1. L10 AuCu: HSE06 (remark: doubtful: it relaxed to a cell whose proportions differ from the given one's by over 8%) volume per atom 15 Å³/atom [measured: volume = 14.39 Å³/atom (diffraction)]
2. Ti2Cu3Ni (Cmmm, No. 65): HSE06 volume per atom 13 Å³/atom
3. Ti3Se5 (C2/c): r²SCAN shortest Se nearest-neighbour distance 2.489 Å, first-shell Se bond distance (max.) 2.675 Å
4. Sr2AgBi (P4/mmm, No. 123), started as P4/mmm (form 1): PET-OMAD-S (machine-learned potential) lowest zone-center optical phonon frequency (negative if imaginary) 59.19 cm^-1
5. Ag3HfCl7 (Cm, No. 8): PBEsol calculated direct band gap 2.730 eV
6. HfTiGe (P4/nmm, No. 129): HSE06 calculated bandgap energy 0.0 eV
7. Ti2CuAl (Pmmm, No. 47), at 4 GPa: LDA DOS near EF (about ±0.2 eV) 0.862 states/eV per atom
8. ordered ZnSe0.5Te0.5 (R3m, No. 160), R3m order with 12% unlike pairs: PET-OMat-S (machine-learned potential) heat of formation -0.6 eV/atom
9. AgH2OCl (Pmma, No. 51), +2% biaxial strain in the (001) plane, other dimensions held: PBEsol effective mass of electrons 0.36 m_0
10. Sc3Ga (Pm-3m, No. 221): r²SCAN volume per atom 21 Å³/atom
11. ScRh4In3 (R-3m, No. 166): vdW-DF3-opt1 volume per atom 16 Å³/atom
12. Pt6GaGe (I-42m, No. 121), -0.8% biaxial strain in the (001) plane: PBEsol volume per atom 15 Å³/atom
13. Sn3Ge3SeS3Te2 (P1), P1 order with 50% unlike pairs: PBEsol volume per atom 24 Å³/atom
14. Mg4ZnCdO6 (C2, No. 5), -1% uniaxial strain along [010]: GLLB-SC calculated bandgap energy 4.0 eV
15. W2NbS2Se2Te2 (P3m1, No. 156): rev-vdW-DF2 DOS near EF (about ±0.2 eV) 0.498 states/eV per atom
16. GaAl2As3 (P3m1), +1.2% biaxial strain in the (0001) plane: TPSSh calculated bandgap energy 1.7 eV